Computed values

PBE+D3(BJ) gives a 2D form of monoclinic ordered SnS1.5Se0.5 in Pm (N = 2 layers) a calculated smallest direct gap of 1.028 eV.
DFT (PBEsol) gives a (11-20) slab of trigonal Rb4PtPdC4 in P-3m1 (d_slab = 8.0 Å) a calculated smallest direct gap of 0.772 eV.
rev-vdW-DF2 predicts that a 2D form of hexagonal MoTe2 (1 monolayer) has a calculated smallest direct gap of 1.097 eV. In the lab, MoTe2 (P63/mmc) shows a smallest direct gap of 1.06 eV (roughly, as the A exciton's energy, at an unstated temperature, by spectroscopic ellipsometry, on exfoliated multilayer flakes).
AM05 gives the (11-20) surface of NaBiTe2 in R-3m (4.5 Å film) a calculated smallest direct gap of 1.753 eV.
PBE0@PBE predicts that WMoSTe3 in Pmc21 has a calculated smallest direct gap of 1.927 eV.
RPBE gives monoclinic HfO2 in P21/c a calculated smallest direct gap of 4.162 eV. Experimentally, it has a smallest direct gap of 5.61 eV (monoclinic, powder, 300 K, diffuse reflectance).
r2SCAN meta-GGA predicts that a (110) slab of B1 LiCl (d_slab = 14.3 Å) has a calculated smallest direct gap of 5.944 eV. In experiments on bulk LiCl (rock salt, Fm-3m), the band gap is 9.4 eV (mostly low-temperature values).
HSE03 predicts that rhombohedral LiCuHBr in R3m has a calculated smallest direct gap of 3.579 eV.